Simulation summary

ordered WS1.5Se0.5 (space group Pmm2); PBE+D3(BJ); a-axis lattice constant 3.183 Å; lattice parameter b 12.32 Å; c 5.509 Å; mass density 8.340 g/cm3; average nearest-neighbor distance 2.427 Å
orthorhombic GeN2Zn (space group Pna21), biaxial ε∥ = +1%, (001) plane; DFT-PBE; a-axis lattice constant 5.573 Å; lattice parameter b 6.564 Å; c 5.229 Å; mass density 5.765 g/cm3; average nearest-neighbor distance 1.935 Å; minimum first-shell coordination distance d_min of N 1.889 Å; vs measured: GeN2Zn (Pna21): a = 5.467, b = 6.446, c = 5.191 Å (powder XRD, on the paper's own axes)
O5Ta2 (space group Pmm2); DFT-PBEsol; a-axis lattice constant 3.834 Å; lattice parameter b 7.310 Å; c 6.188 Å; mass density 8.461 g/cm3; average nearest-neighbor distance 1.934 Å; vs measured: O5Ta2 (phase not stated): density = 8.2 g/cm³ (printed as specific gravity)
PbSiPAs (space group R3m), at 4 GPa; rev-vdW-DF2; a-axis lattice constant 3.366 Å; c 26.92 Å; mass density 6.432 g/cm3; average nearest-neighbor distance 2.409 Å; minimum first-shell coordination distance d_min of P 2.230 Å; longest P bond length in the first coordination shell 2.230 Å